First-principles data

| Compound | Symmetry | System | Theory | Remark | Result | expt. |
|---|---|---|---|---|---|---|
| In2Cu2Pd3 | R-3m, No. 166 | +1% equibiaxial strain in (0001), other strain components zero | r2SCAN+SOC | - | density of electronic states g(E) within roughly 0.2 eV on either side of the Fermi level 0.347 states/eV per atom | - |
| In3YN4 | Pm-3m, No. 221 | - | DFT (LDA) | - | bulk elastic modulus 183 GPa | - |
| Al7Cu2Pt5 | Cmmm, No. 65 | ε_biax = -2.4% in the (001) plane | SOGGA | - | density of electronic states g(E) within roughly 0.4 eV on either side of the Fermi level 0.257 states/eV per atom; direction-averaged in-plane stress σ_ip (positive for tension) -3.807 GPa | - |
| InGa5P2As4 | Pm | - | DFT-r2SCAN | - | mean atomic volume 22.8 Å^3/atom | - |
| Ga5InBN7 | R3m, No. 160 | - | PET-OMAD-S (machine-learned potential) | - | min. optical phonon freq. at Γ (imag. as negative) 54.27 1/cm | - |
| In8IrCu3 | Pm-3m, No. 221 | - | DFT-HSE06 | - | formation enthalpy -0.11 eV atom⁻¹ | - |
| ordered Cs0.5Rb0.5ZnSb0.5P0.5 | P-3m1, No. 164 | - | PET-OMat-S (machine-learned potential) | - | mean atomic volume 32.4 Å^3/atom | - |
| InAuNi4 | C2/m, No. 12 | - | vdW-DF-C09 | - | density of electronic states g(E) within roughly 0.2 eV on either side of the Fermi level 1.283 states/eV per atom | - |
| Sc4SnGeSe2 | P2/m | - | PET-OMAD-S (machine-learned potential) | without LO-TO splitting | maximum zone-center phonon frequency (no LO-TO splitting) 272 1/cm | - |
| GaNbTiHf | P4mm, No. 99 | with the lattice vectors of HfTiNbSn | DFT-r2SCAN | - | elastic-constant Debye temperature T_D 255.1 K | - |
| BAl3N2P2 | P3m1, No. 156 | - | LAK | - | density of electronic states g(E) within roughly 0.2 eV on either side of the Fermi level 0.098 states/eV per atom | - |
| InAu2Ti3 | P4/mmm, No. 123 | at 16 gigapascals | DFT-HSE06 | doubtful | largest on-site spin moment 0.794 μ_B | - |
| CdBa2Se2F2 | P-4m2, No. 115 | - | DFT-PBEsol | - | bulk elastic modulus 50 GPa | - |
| Ni5Pd4CoFe | Cm, No. 8 | +3% equibiaxial strain in (001), other strain components zero | DFT-r2SCAN | - | density of electronic states g(E) within roughly 0.4 eV on either side of the Fermi level 0.872 states/eV per atom; electron spin polarization in an energy window around E_F -67.57 %; largest on-site spin moment 3.340 μ_B; strain-induced change in total energy 28.18 meV/atom; direction-averaged in-plane stress σ_ip (positive for tension) 11.00 GPa | - |
| Ir2Fe | Fmmm, No. 69 | - | DFT-PBEsol | - | total magnetic moment per atom 0.00 μB/atom | - |
| Sn3SSe5 | Cm, No. 8 | - | HSE06+D3(BJ) | - | calculated min. direct gap 1.377 eV | Sn3SSe5 (alloy, P-3m1): optical gap 1.41 eV (300 K, piezoreflectance) |
| Cr2SrKRbO8 | R3m, No. 160 | ε_biax = +4.5% in the (0001) plane | DFT-PBEsol | doubtful | directionally averaged hole effective mass (harmonic mean) 3.379 m_0 | - |
| Sr3Ca3HfO8 | C2/m | -1% uniaxial strain along [001] | CHGNet 0.3.0 (machine-learned potential) | - | mean atomic volume 16.3 Å^3/atom | - |
| SiSn | P3m1 | - | WC | - | mean atomic volume 26.8 Å^3/atom | - |
| In2Ca3As4 | C2/m, No. 12 | - | PET-OMat-S (machine-learned potential) | - | bulk elastic modulus 37 GPa | - |
| Sn3SeTe2 | P-3m1, No. 164 | with the lattice vectors of Pb3SeTe2 | DFT-PBEsol | - | min. optical phonon freq. at Γ (imag. as negative) -49.47 1/cm | - |
| Ru6TiScB | P4/nmm, No. 129 | - | SevenNet-0 (machine-learned potential) | - | formation enthalpy -0.36 eV atom⁻¹ | - |
| Mg2Ge2P3As | C2 | - | DFT-PBEsol | doubtful | conduction-band effective mass 0.35 m_0 | - |
| FeZr3Se6 | R-3, No. 148 | - | PBEsol+DMFT | - | max. long-lived d moment (PM state) 2.808 μ_B; maximum short-time (τ = 0) d-shell moment 2.918 μ_B | - |
| CaB2Se4 | I4/m, No. 87 | - | PET-OMAD-S (machine-learned potential) | - | single-crystal elastic constant C44 3.95 GPa; polycrystalline Poisson's ratio ν (Hill average) 0.309 | - |
| Bi12ZrO20 | I23 | - | DFT-r2SCAN | - | formation enthalpy -1.52 eV atom⁻¹ | - |
| Cu3KRb2Sb2 | R-3m, No. 166 | - | MACE-MPA-0 (machine-learned potential) | - | G_VRH 6.00 GPa; Hill Young's modulus E_H 16.42 GPa; single-crystal elastic constant C11 30.89 GPa; single-crystal elastic constant C12 13.13 GPa; single-crystal elastic constant C13 15.41 GPa; single-crystal elastic constant C33 38.79 GPa | - |
| Sc2Pb3O6 | I4/mmm, No. 139 | - | DFT-HSE06 | - | calculated band-gap energy 2.21 eV | - |
| Cd4CuIrBa2 | Amm2, No. 38 | - | PET-MAD-S 1.6 (machine-learned potential) | without LO-TO splitting | maximum zone-center phonon frequency (no LO-TO splitting) 136 1/cm | - |
| Co2CrSe4 | C2/m, No. 12 | - | DFT-r2SCAN | - | mean distance between the chromium site and the 8 closest atoms 2.626 Å | - |
| Ni2KS2 | I4/mmm, No. 139 | - | DFT-HSE06 | doubtful: it relaxed to a cell whose proportions differ from the given one's by over 8% | formation enthalpy -0.59 eV atom⁻¹ | - |
| GaIn3NAs3 | R3m, No. 160 | at 4 gigapascals | SCAN+rVV10 | - | density of electronic states g(E) within roughly 0.2 eV on either side of the Fermi level 0.113 states/eV per atom | - |